Computed values

According to PET-OMat-S (machine-learned potential), Sr$_2$AlAsO$_6$ (space group Fm$\bar{3}$m) has a volume per atom of 11.1 Å^3/atom.
At the PBEsol level, Ag3Bi (space group Pmmn) shows a D(E) averaged from about 0.4 eV below to about 0.4 eV above E$_F$ of 0.323 states/eV per atom, a Hill-averaged shear modulus G$_H$ of 18.09 GPa, an E$_{Hill}$ of 50.74 GPa, a highest zone-center phonon frequency of the computed cell of 148.1 cm^-1, a ν$_{VRH}$ of 0.402 and a longitudinal wave velocity of the polycrystalline aggregate of 3.147 km/s.
At the r²SCAN level, SrNiF$_6$ (space group R$\bar{3}$m) (-1.5% biaxial strain in the (11-20) plane) shows a unit-cell parameter a of 7.051 Å, a length of lattice vector c of 6.526 Å, a crystal density of 4.549 g/cm3, an average nearest-neighbor distance ⟨d$_{NN}$⟩ of 1.876 Å, a minimum first-shell distance around Ni of 1.770 Å and a maximum first-shell Ni–neighbour separation r$_{max}$ of 1.771 Å. When unstrained SrNiF6 (R-3m) is measured, a = 7.074, c = 6.656 Å (diffraction).
At the vdW-DF-cx level, Cd$_3$Mg$_2$STe$_4$ (space group R3m) shows a calculated E$_g$^dir of 0.534 eV.
At the PET-MAD-S 1.6 (machine-learned potential) level, KCdTlCl$_6$ (space group P312) shows a formation energy from the elements of -1.39 eV/atom.
According to PBEsol, Hf$_5$Ga$_2$C$_3$ (space group R$\bar{3}$m) (at 12 GPa) has a calculated E$_g$ of 0.00 eV.
According to r²SCAN, BeO (space group P63/m) has a softest optical mode frequency at q = 0 (negative if unstable) of 244.8 cm^-1, an average lattice thermal conductivity at 300 K of 74.65 W/(m·K), an in-plane (⊥ c) lattice thermal conductivity at 300 K of 50.13 W/(m·K), a c-axis lattice thermal conductivity at 300 K of 123.7 W/(m·K) and a lattice thermal conductivity (κ$_{xx}$ + κ$_{yy}$ + κ$_{zz}$)/3 at 300 K with one isotope per element of 74.83 W/(m·K). Measurements on BeO (P63mc) find a thermal conductivity of 210 W/(m K) (300 K) and a thermal conductivity of 270 W/(m K) (substrate ceramic). Measurements on BeO (bromellite, P63mc) find a thermal conductivity of 370 W/(m K) (in the basal plane).
According to LDA, Sc2SeTe (space group R-3m) has a formation energy from the elements of -1.54 eV/atom.